Calculated properties

Formula; Space group; System; experimental value; Theory; Remark; Result
Li2HgBr2I2; #1; -; -; DFT-PBEsol; -; "harmonic mean of the directional hole effective masses 0.830 m_0; G_VRH 4.91 GPa; polycrystalline Young's modulus (Hill) 12.96 GPa; Hill-averaged Poisson ratio 0.320; polycrystalline longitudinal sound velocity 1.991 km/s"
NiCoO2; #166; biaxially strained by +2.4% in the (0001) plane; -; r²SCAN-L; -; volume 9.9 Å3/atom
Cs3AgBr4; #221; -; -; DFT (LDA); -; double refraction (ne − no) 0.000
HgP2; #12; -; -; DFT-PBEsol; doubtful; volume 20.3 Å3/atom
LaSbO4; I41/a; -; -; HISS; -; "theoretical lowest direct band-gap energy E_dir 5.836 eV; harmonic mean of the directional hole effective masses 1.165 m_0; G_VRH 50.42 GPa; polycrystalline Young's modulus (Hill) 133.9 GPa; elastic stiffness coefficient c11 218.3 GPa; elastic stiffness coefficient c12 120.1 GPa"
AlGaSb2O8; #3; biaxially strained by +0.5% in the (001) plane; -; DFT (r2SCAN); -; "frequency of the lowest Γ-point optical mode (negative values denote imaginary frequencies) 175.6 cm⁻¹; direction-averaged optical dielectric constant 3.966; directionally averaged long-wavelength refractive index 1.992"
chalcopyrite CuBSe2; -; biaxially strained by +1.5% in the (001) plane; -; DFT (r2SCAN); without LO-TO splitting; ω_max(Γ) 573 cm⁻¹
LaCoCd5; #123; -; -; DFT (r2SCAN); doubtful: the run may have ended in a false, metastable or unconverged electronic or spin state; volume 23.7 Å3/atom
Co2GaGe; Fm-3m; -; -; revTPSS; -; E_form -0.30 eV/atom
TiRe2Mo; #225; -; -; DFT-PBEsol; -; electron-phonon resistivity at 300 K 13.1 μΩ cm
Al4PAs3; #38; -; -; DFT-PBEsol; doubtful; low-frequency dielectric constant 11.3
HfNbCSi; #31; -; -; DFT-PBEsol; without LO-TO splitting; ω_max(Γ) 665 cm⁻¹
CdZnS2; #115; -0.8% uniaxial strain parallel to [001]; -; DFT-PBEsol; -; "total energy per atom referenced to zero strain 0.206 meV atom⁻¹; axial stress under uniaxial loading (tensile positive) -0.330 GPa"
ScSnTe; #129; biaxially strained by +0.5% in the (001) plane; -; DFT-PBEsol; -; "DOS near EF (about ±0.2 eV) 0.515 states/eV per atom; total energy per atom referenced to zero strain 0.628 meV atom⁻¹; average in-plane normal stress (+ tensile, − compressive) 0.752 GPa"
NbTiAl; #74; -; -; DFT (r2SCAN); -; E_form -0.19 eV/atom
ZrTiVS6; #8; -; -; r²SCAN+D3(BJ); -; volume 19.9 Å3/atom
Ti2Al; P-62m; -; -; DFT-PBEsol; -; frequency of the lowest Γ-point optical mode (negative values denote imaginary frequencies) 175.9 cm⁻¹
Mn3Co4Ge; #139; biaxially strained by +1.6% in the (100) plane; -; DFT (r2SCAN); -; frequency of the lowest Γ-point optical mode (negative values denote imaginary frequencies) 167.8 cm⁻¹
NbW3; #123; -; -; DFT-PBEsol; -; volume 16.1 Å3/atom
MgCu2SnSe3Te; #8; -; -; sX-LDA; -; volume 24.8 Å3/atom
ZrGa2Al3; P-4m2; -; -; r²SCAN+SOC; -; theoretical band gap 0.00 eV
Mn5SbAs4; #71; -; -; PBEsol+SOC; -; "DOS near EF (about ±0.2 eV) 0.485 states/eV per atom; maximum spin magnetic moment on a single atom 3.743 μB; largest single-atom μ_orb (magnitude) 0.032 μB"
LaBiO2Se; #11; -; -; DFT (LDA); -; E_form -2.08 eV/atom
fcc Au; -; +0.75% uniaxial strain parallel to [111]; unstrained Au (Fm-3m): volume 16.88 Å³/atom (293 K, diffraction); MS0; -; volume 16.8 Å3/atom
GdCuO2; P63/mmc; -3% biaxial strain in the (0001) plane; -; TASK; -; maximum spin magnetic moment on a single atom 6.734 μB
stannite Cu2HgGeS4; -; biaxially strained by -0.5% in the (110) plane; -; r²SCAN+SOC; -; "total energy per atom referenced to zero strain 0.429 meV atom⁻¹; average in-plane normal stress (+ tensile, − compressive) -0.693 GPa"
Ba2SrGa2; #164; -; -; MACE-MPA-0 (machine-learned potential); -; "elastic stiffness coefficient c44 11.23 GPa; Hill-averaged Poisson ratio 0.228; polycrystalline longitudinal sound velocity 2.568 km/s; shear sound speed (polycrystalline) 1.525 km/s; Debye temperature (elastic) 148.8 K"
Y3PtAg2; #123; -; -; DFT (r2SCAN); -; volume 22.9 Å3/atom
MgCd2Se2Te; Cm; -; -; DFT-PBEsol; -; volume 29.4 Å3/atom
VRuIr6; #123; -; -; DFT (r2SCAN); -; volume 13.9 Å3/atom
rhombohedral Al4C3; R-3m; +1.5% biaxial strain in the (11-20) plane, other dimensions held; -; PET-OMAD-S (machine-learned potential); -; "total energy per atom referenced to zero strain 5.997 meV atom⁻¹; average in-plane normal stress (+ tensile, − compressive) 5.436 GPa"
NbV2C; #63; -; -; DFT (r2SCAN); -; electron-phonon resistivity at 300 K 16.2 μΩ cm